DFT results

GaAl7N8 (space group Pm, monoclinic), C_N defect (site 2 of 8), dopant: C, 12.5% by PBE+D3(BJ) (remark: doubtful) => net spin moment of the cell 0.243 μB, largest spin moment on one atom 0.101 μB
KAgSb2S4 (100) (space group C2, monoclinic), 10.2 Å slab by PBE+D3 => electron affinity 3.5 eV
WMoSi2 (10-10) (space group P-3m1, trigonal), 10.7 Å slab by PW91 => density of states within about 0.2 eV of the Fermi level 0.575 states/eV per atom
In3As2Sb (11-20) (space group P3m1, trigonal), 4.4 Å slab by DFT-LDA => electron affinity 3.7 eV
BaSrCa2Nb4O12 (space group I4mm, tetragonal) by GGA-PBE (remark: doubtful: the cell and its end members may not have kept one structure) => energy of mixing from BaCaNb2O6 and SrCaNb2O6 in the P4mm structure 0.315 meV/atom
Sc2Nb2BC (space group Cm, monoclinic) by DFT-LDA => density of states within about 0.4 eV of the Fermi level 0.664 states/eV per atom
NbWSSe3 (space group P3m1, trigonal), Ta_W defect, 1 of 4 replaced by vdW-DF-C09 (remark: doubtful) => density of states within about 0.4 eV of the Fermi level 0.488 states/eV per atom
In2TeSe, isolated sheet by GGA-PBEsol => formation energy -0.4 eV per atom
BiSc3Se2Te4 (space group Pm) by SevenNet-0 (machine-learned potential) => bulk modulus 9 GPa
niobium dioxide (space group I41/a, tetragonal), neutral V_Nb defect, 24-site supercell, μ_Nb at the Nb-rich limit by SevenNet-0 (machine-learned potential) => formation energy 2.5 eV
Sb4Se5S, sheet by PBE+D3 => ionization potential 5.2 eV
GaAl2As3 (space group P3m1, trigonal), Mg_Ga defect, 1 of 4 replaced by GGA-PBEsol (remark: doubtful) => net spin moment of the cell 0.196 μB, largest spin moment on one atom 0.018 μB
Hf2ZrS6 (space group P-31m, trigonal), isolated sheet, N = 4 layers by PBE+D3(BJ) => electron affinity 5.3 eV
LiBaBi (space group P-6m2), (11-20) surface, 9.7 Å film by PBE+rVV10L => electron affinity 2.7 eV
Ge2SiC3 (space group Cm, monoclinic) by MACE-MPA-0 (machine-learned potential) => bulk modulus 140 GPa
SnSiC2 (space group P3m1, trigonal) by GGA-PBE => hole mass (harmonic mean over directions) 0.459 m_e, shear modulus (Hill average) 114.4 GPa, Young's modulus (Hill average) 276.1 GPa, elastic constant C11 318.2 GPa, elastic constant C12 84.66 GPa
GeSiO4 (space group C2221, orthorhombic) by GGA-PBEsol => volume 15 Å³ per atom
NbVN2 (space group P-6, hexagonal), neutral v_Nb defect (site 1 of 3), periodic cell with 36 atoms by GGA-PBEsol => mean outward shift of the defect site's first shell of neighbours 0.103 Å, largest shift of a host atom 0.171 Å
HgZnSeTe (11-20) (space group R3m, rhombohedral), 8.8 Å slab by GGA-PBE => electron affinity 4.2 eV
Nb2AsP (100) (space group Pmm2, orthorhombic), 5.1 Å slab by optB88-vdW (remark: doubtful: it includes the strain energy of another functional's geometry) => surface energy 2.4 J/m²
Fe3Ni2 (0001) (space group R-3m, rhombohedral), 8.2 Å slab by GGA-PBE => density of states within about 0.2 eV of the Fermi level 1.388 states/eV per atom, spin polarisation near the Fermi level -67.46 %, largest spin moment on one atom 3.030 μB
beta-silicon nitride (0001), 7.2 Å slab by HSE06@PBE => electron affinity 3.3 eV [measured: Si3N4 (amorphous): electron affinity 2.1 eV]
delafossite PdCoO2 (11-20), 5.6 Å slab by GGA-PBE => work function 4.5 eV [measured: PdCoO2 (R-3m): work function 7.8 eV (single crystal, (0001) face, scanning tunnelling microscopy)]
WSiC2 (space group R3m), (11-20) surface, 6.2 Å film by GGA-PBEsol => electron affinity 4.5 eV